Computed values

SevenNet-l3i5 (machine-learned potential) predicts that InGa5N6 in Cm (-0.5% biaxial strain in the (001) plane) has an elastic strain energy of 0.556 meV atom⁻¹ and a ⟨σ∥⟩ (tension positive) of -1.438 GPa.
DFT-PBEsol gives PbZnSe2 in R3m a density of 6.158 g/cm³, an average nearest-neighbor distance of 2.560 angstrom, a lattice parameter a of 4.057 angstrom, a c lattice constant of 24.43 angstrom and an average first-shell bond length around the Se site of 2.615 angstrom.
r2SCAN+D3(BJ) predicts that In3AlGa2S3Se3 in Cm has a hole effective mass mh* harmonically averaged over directions of 0.396 m_0.
DFT-r2SCAN gives CuAlTi2O6 in R3 (remark: doubtful) a CBM effective mass of 3.20 m_0.
SCAN predicts that ZrTiTa2Si2 in Amm2 (at 6 GPa) has an electronic density of states near the Fermi level (within about 0.2 eV) of 0.750 states/eV per atom.
AM05 gives hcp La in P63/mmc a ⟨vF⟩ of 3.493 10⁵ m/s.
DFT-PBEsol gives betaII-Li3VO4 (+0.75% biaxial strain in the (001) plane) a theoretical band gap of 4.00 eV. When unstrained Li3VO4 (Pmn21) is measured, the optical gap is 3.87 eV (single crystal, UV-visible transmission edge).
DFT-PBE gives In6PAs5 in P3m1 a formation energy of -0.24 eV/atom.